PBE predicts that HfTaZr2Si4 [Pmmm] has a formation enthalpy of -0.44 eV atom⁻¹.

PBE gives rhombohedral LaAlO3 [R-3c] a formation enthalpy of -3.24 eV atom⁻¹. In the lab, it shows a formation enthalpy of -1801.6 kJ/mol (perovskite, 298 K).

rSCAN gives trigonal GaTaO$_{4}$ [#152] (remark: doubtful: it includes the strain energy of another functional's geometry) a formation enthalpy of -2.47 eV atom⁻¹.

PBE+U predicts that hexagonal NaFeZn$_{3}$F$_{9}$ [#188] has a formation enthalpy of -2.59 eV atom⁻¹.

PET-OMat-S (machine-learned potential) gives trigonal HfTiVN$_{3}$ [#156] a formation enthalpy of -1.52 eV atom⁻¹.

PBE+D3 predicts that LuS [P63mc] has a formation enthalpy of -1.49 eV atom⁻¹. As measured, LuS (Fm-3m) has a formation enthalpy of -416.6 kJ/mol, or -2.159 eV/atom (powder, 298 K, Knudsen effusion mass spectrometry with Gibbs-Duhem integration).

PBE gives Pd2Cd [P63/mmc] a formation enthalpy of -0.15 eV atom⁻¹.

MACE-MPA-0 (machine-learned potential) predicts that rhombohedral ordered Mg$_{0.2}$Cd$_{0.8}$O [#166] has a formation enthalpy of -1.46 eV atom⁻¹.

PET-OMat-S (machine-learned potential) gives trigonal Zr$_{3}$W$_{3}$Al$_{2}$C$_{4}$ [#164] a formation enthalpy of -0.43 eV atom⁻¹.

MACE-MPA-0 (machine-learned potential) predicts that NaBaHfBiO6 [F-43m] has a formation enthalpy of -2.36 eV atom⁻¹.

PBE+D3(BJ) gives trigonal ordered CaCl$_{1.5}$Br$_{0.5}$ [#156] a formation enthalpy of -2.47 eV atom⁻¹.

PBE+U predicts that orthorhombic GdMnGe$_{2}$O$_{7}$ [#67] has a formation enthalpy of -2.53 eV atom⁻¹.